First-principles data

Crystal & Symmetry & System & experiment & Theory & Result \\
\hline
monoclinic CuAuRb₂O₂ & C2/m, no. 12 & - & - & r2SCAN meta-GGA & GH 7.65 GPa; Hill Young's modulus EH 20.57 GPa; ν_VRH 0.344; polycrystalline longitudinal elastic wave velocity vl 2.528 km/s; shear sound speed (polycrystalline) 1.234 km/s \\
M'-yttrium tantalate & - & +1% uniaxial strain along [010] & unstrained YTaO4 (P2/c): volume = 12.21 Å³/atom (diffraction) & DFT (PBE) & atomic volume 13 Å^3/atom \\
tetragonal copper zinc tin sulfide (Cu₂ZnSnS₄) & I4̄, no. 82 & +2% biaxial strain in the (001) plane, other dimensions held & - & DFT (PBEsol) & strain energy Es 7.415 meV/atom; average of the two in-plane principal stresses (tension taken as positive) 3.117 GPa \\
trigonal PbSi₃C₃Sn & P3m1, no. 156 & +3% uniaxial strain along [11-20] & - & rev-vdW-DF2 & longitudinal stress in uniaxial tension (+) or compression (−) 6.137 GPa \\
orthorhombic Al₃InCu₂ & Fmm2, no. 42 & - & - & DFT (PBEsol) & atomic volume 16 Å^3/atom \\
monoclinic NiMnFe₂B₄ & Pm, no. 6 & - & - & MACE-MPA-0 (machine-learned potential) & atomic volume 8 Å^3/atom \\
Cd2MnTe3 & Cm & +3% uniaxial strain along [010], other dimensions held & - & DFT-LDA & maximum spin magnetic moment on a single atom 4.593 μB \\
HfZrSe4 & - & sheet, +1% uniaxial strain along a shortest lattice vector & - & HSE06 hybrid DFT & ionization energy 5.9 eV \\
trigonal SiGe & P3m1, no. 156 & -1% uniaxial strain along [0001] & - & r2SCAN meta-GGA & strain energy Es 1.223 meV/atom; longitudinal stress in uniaxial tension (+) or compression (−) -1.760 GPa \\
monoclinic PtSn₂TiS₈ & P2/m, no. 10 & -1.5% uniaxial strain along [100] & - & DFT-LDA & theoretical electronic band gap 0.0 eV \\
tetragonal PTO & P4mm, no. 99 & +0.8% biaxial strain in the (001) plane & - & PET-MAD-S 1.6 (machine-learned potential) & strain energy Es 0.742 meV/atom; average of the two in-plane principal stresses (tension taken as positive) 1.135 GPa \\
monoclinic In₂Sn₂Ni₃ & C2/m, no. 12 & - & - & PET-OMat-S (machine-learned potential) & lowest zone-centre optic mode frequency (negative when imaginary) 82.01 cm⁻¹ \\